Simulation summary

| Crystal | Symmetry | System | Functional | Remark | Atomic volume [Å^3/atom] | observed |
|---|---|---|---|---|---|---|
| L10 TaIr | - | - | PBEsol | - | 16 | TaIr (Pmma): volume = 15.47 Å³/atom (diffraction) |
| Cu4TiGeS6 | No. 8 | - | PET-MAD-S 1.6 (machine-learned potential) | - | 18 | - |
| HfMn4Zn | F-43m | - | r2SCAN | doubtful: a missing or small moment may come from starting with too little spin, or none | 13 | - |
| intermetallic Ta2Nb5V5 | No. 13 | (2,2) superlattice | SOGGA | - | 16 | - |